formula; space group; system; method; remark; result; observed
Ca3Hg3AsP2; P-6; -; DFT (PBEsol); -; V/N 22.4 A^3/atom; -
NbP; I41md; neutral native niobium interstitial (Nb_i), periodic cell with 36 atoms; DFT (PBEsol); -; maximum host-atom displacement 1.622 Å; -
antiperovskite Sr3SnO; Pm-3m; -; DFT (PBE); -; "lattice parameter a 5.180 Å; density 4.750 g cm⁻³; mean nearest-neighbour (NN) spacing 2.805 Å; average distance from Sn to its 12 nearest neighbors 3.663 Å"; a = 5.139 Å (cubic antiperovskite, single crystal, literature diffraction value), density 4.78 g/cm³ (perovskite type)
MoAl5(10-10) surface; P6322; 12.7 Å thick film; DFT (PBEsol); -; DOS within ~0.2 eV of EF 0.343 states/eV per atom; -
TiTaC2; R-3m; (10-10) surface, 4.5 Å film; DFT-LDA; -; calculated E_gap 0.00 eV; -
LaBC(100) surface; I4mm; 9.9 Å thick film; r2SCAN+SOC; -; conduction band minimum below the vacuum level 1.71 eV; -
Pb2CGe; R3m; boron replacing carbon (BC), 1 out of 7; DFT (PBE); -; ΔE_sub -1.33 eV; -
TiNbSi4(010) surface; Amm2; 7.0 Å thick film; PBE+D2; doubtful: it includes the strain energy of another functional's geometry; specific surface energy 2.20 J/m²; -
LaI3; R-3; -; HSE06@PBE; -; calculated minimum direct band gap 4.886 eV; -
Al2InB3N6; Cm; -; DFT (PBE); doubtful: it includes the strain energy of another functional's geometry; mixing enthalpy with respect to Cm AlBN2 and Cm InBN2 5.982 meV per atom; -
Hf2ZrSn3N8; C2/m; -; SCAN; -; me* 0.17 m_e; -
WCrSi4(100) surface; Cmmm; 4.5 Å thick film; DFT (PBE); doubtful; DOS within ~0.2 eV of EF 0.841 states/eV per atom; -
rhombohedral Ni3C(10-10) surface; -; 6.5 Å thick film; DFT-LDA; -; calculated E_gap 0.00 eV; -
Mg2HfTiO6; P4/mmm; -; DFT (PBEsol); doubtful; hole effective mass mh* harmonically averaged over directions 1.544 m_e; -
MnFeNi(110) surface; Pmmm; 8.0 Å thick film; DFT (PBEsol); doubtful; electron work function 5.13 eV; -
Pd3IrCo12; P-6m2; -; DFT (PBEsol); -; formation energy from the elements 0.10 eV atom⁻¹; -
ordered In0.5Ga0.5P; P3m1; zinc replacing gallium (ZnGa) (site 1 of 3), 1 out of 9; DFT (PBE); -; "lattice parameter a 4.047 Å; c 19.90 Å; average of the 4 shortest interatomic distances from the doping site 2.431 Å; volumetric strain based on volume per atom -0.352 %"; -
CoNiSi4; P4/nmm; germanium replacing silicon (GeSi) (next to 2 Co, 2 Ni and 6 Si), 1 out of 32; DFT (r2SCAN); -; ΔE_sub 0.74 eV; -
WTiO4(001) surface; P2/c; 9.8 Å thick film; MACE-MPA-0 (machine-learned potential); -; specific surface energy 0.98 J/m²; -
Ru3RhAl4; Im-3m; neutral aluminum vacancy (VAl), periodic cell with 32 atoms; rSCAN; -; DOS within ~0.4 eV of EF 0.700 states/eV per atom; -
NaFeAs; -; slab cut parallel to the (100) plane, ca. 14 Å thick, in the ordered crystal's own setting, outermost As sites occupied by Pb; DFT (PBEsol); doubtful: the cells may be in different spin or electronic states, so their differences needn't come from the stated change; electron work function 3.46 eV; -
TiPt3; -; (111) film, about 9 Å thick, with In for the outermost Pt; DFT (PBEsol); -; "mean nearest-neighbour (NN) spacing 2.682 Å; vertical distance between the top and bottom atoms 7.706 Å; dNN between a substituted site and the rest of the film 2.828 Å"; -
CsYHgSe3; Cmcm; -; DFT (r2SCAN); -; "lattice parameter a 4.273 Å; lattice parameter b 16.15 Å; c 11.12 Å; density 5.706 g cm⁻³; mean nearest-neighbour (NN) spacing 2.855 Å; shortest interatomic distance d_min 2.600 Å"; a = 4.223, b = 15.839, c = 10.997 Å (153 K, diffraction, on the paper's own axes), density 5.954 g/cm³ (orthorhombic, calculated from X-ray cell)
Ta2NbC3(001) surface; Immm; 14.1 Å thick film; DFT (r2SCAN); -; DOS within ~0.2 eV of EF 0.372 states/eV per atom; -
Mg2SnO4; Pbam; -; DFT (PBEsol); -; V/N 11.2 A^3/atom; -
wurtzite InAs(11-20) surface; P63mc; 4.4 Å thick film; DFT (PBE); -; "mean nearest-neighbour (NN) spacing 2.616 Å; z_max − z_min of the slab's atomic positions 2.701 Å; shortest interatomic distance d_min 2.616 Å"; -
α-Ga2O3(0001) surface; -; 9.0 Å thick film; DFT (PBEsol); -; valence band maximum below the vacuum level 6.97 eV; -
BaFe2Al9; P6/mmm; -; DFT-LDA; doubtful; DOS within ~0.4 eV of EF 0.518 states/eV per atom; -
Sr3CrN3; P63/m; (0001) surface, 10.4 Å film; DFT (r2SCAN); -; calculated E_gap 0.30 eV; -
ordered Sc0.5In0.5N; C2/m; -; DFT (PBEsol); doubtful; hole effective mass mh* harmonically averaged over directions 0.589 m_e; -
CoPtNiAl3; C2/m; -; MACE-MPA-0 (machine-learned potential); -; formation energy from the elements -0.72 eV atom⁻¹; -
GeSi2N4; I-42d; Al substituting for Ge, 1 in 4; MACE-MPA-0 (machine-learned potential); -; ΔE_sub -1.92 eV; -